First-principles data

bcc Fe; optB88-vdW; elastic stiffness constant C12: 157.3 GPa; elastic stiffness constant C44: 104.5 GPa; largest local magnetic moment (spin contribution): 2.124 Bohr magnetons; isotropic Poisson ratio (VRH): 0.310; polycrystalline longitudinal sound velocity: 6.242 km/s; transverse elastic wave velocity in the polycrystal: 3.277 km/s; vs lab value: C12 = 138.1 GPa (measured constants extrapolated to 0 K), C44 = 116 GPa (α, 298 K), ordered moment = 2.18 μB (for Fe, net of 3d and 4s parts, neutron diffraction), Poisson's ratio = 0.28 (α, bcc), longitudinal speed of sound = 5957 m/s (293 K, soft iron), transverse speed of sound = 3.23 km/s (293 K, isotropic solid)
β-Co; GGA-PBEsol (remark: doubtful); elastic stiffness constant C12: 201.8 GPa; isotropic Poisson ratio (VRH): 0.295; polycrystalline longitudinal sound velocity: 6.555 km/s; vs lab value: C12 = 160 GPa (298 K), Poisson's ratio = 0.337 (β (fcc), 298 K); Co (P63/mmc): longitudinal speed of sound = 5.732 km/s